Calculated properties

Li2PNO6 [R32, rhombohedral], platinum substituting for lithium (Pt_Li), 7.14% Pt doping by r²SCAN -> net spin magnetization integrated over the cell 1 Bohr magnetons, max. atomic spin moment m_s 0.808 Bohr magnetons
zirconium orthogermanate [I41/a, tetragonal] by GGA-PBEsol -> calculated direct gap E_g,dir 3.934 eV
zinc silicon nitride [P3m1, trigonal] by DFT-LDA -> calculated direct gap E_g,dir 0.641 eV
sulvanite-type copper tantalum selenide, neutral missing copper atom (V_Cu), 32-atom supercell by r²SCAN -> calculated widest band gap in the vicinity of the Fermi level 1.766 eV, calculated highest occupied to lowest unoccupied eigenvalue gap 0.000 eV; vs expt.: undoped Cu3TaSe4 (P-43m): band gap = 2.36 eV (powder, optical measurement)
Ga3PAsSb [Imm2, orthorhombic], (100) surface, film thickness 6.0 Å by GGA-PBE -> ionization potential 4.72 eV
InAlPSb [R3m], neutral Al-on-Sb antisite, 28-atom cell, from the pure elements by AM05 (remark: doubtful: it includes the strain energy of another functional's geometry) -> formation energy E_f 0.44 eV
BaNa2S2 [P-3m1, trigonal], (11-20) surface, film thickness 9.1 Å by r²SCAN -> calculated electronic band gap 2.98 eV
ordered CdSe0.5Te0.5 [P3m1, trigonal] by DFT-LDA -> calculated highest occupied to lowest unoccupied eigenvalue gap 0.069 eV
BaSrF4 [R-3m], (11-20) surface, 6.5 Å film by GGA-PBE -> EA 0.98 eV
Li2AgAlN2 [Pmn21], neutral H interstitial, 24-atom cell, from the pure elements by MACE-MPA-0 (machine-learned potential) -> formation energy E_f -0.50 eV
Co [Fm-3m], (001) surface, 14.0 Å film by vdW-DF-cx (remark: doubtful: it includes the strain energy of another functional's geometry) -> surface energy 3.30 J/m^2; vs expt.: Co (Fm-3m): mean surface energy = 2.282 J/m² (high temperature, near melting point)
Li3PS2Se2 [P-421m, tetragonal] by r²SCAN (remark: doubtful: it includes the strain energy of another functional's geometry) -> formation enthalpy -0.99 eV atom⁻¹